Computed values

1. Ti6Bi2N in P-3m1, neutral O interstitial, 27-atom cell: LDA electronic DOS in a window of about ±0.4 eV centered on the Fermi energy 1.060 states/eV per atom
2. AlZnZr2, (100) thin film, about 11 Å thick ({110} on the underlying tetragonal axes), with Tl for the outermost Al: PBEsol nearest-neighbor distance averaged over all atoms 2.886 Å, thickness excluding van der Waals radii 9.081 Å, distance from a substituted site to the nearest host atom in the film 3.019 Å
3. carbon (C) in Fd-3m: PBEsol v_L (polycrystal) 18.03 km/s, polycrystalline shear wave velocity 12.19 km/s, Debye temperature (elastic) 2231 K; vs lab value: longitudinal speed of sound 18240 m/s (diamond), transverse speed of sound 12.35 km/s (295 K, Voigt-Reuss-Hill average of measured elastic constants), Debye temperature 2200 K (diamond, approximate value)
4. CuPd4(1 1 0) surface in I4/mmm, 3.9 Å film: PBEsol WF 5.20 eV
5. BiRuSb(0 1 0) surface in P21/c, 6.8 Å film: HSE06 electron affinity χ 4.45 eV
6. Au2Zn3(1 0 0) surface in Fdd2, 6.9 Å film: HSE06 electronic DOS in a window of about ±0.2 eV centered on the Fermi energy 0.202 states/eV per atom
7. In2Sb2Se3Te3 in C2/m, two-dimensional crystal, 2 layers: HSE06+D3(BJ) electron affinity χ 4.68 eV
8. B6NbSc2 in P6/mmm: PBEsol formation energy -0.97 eV/atom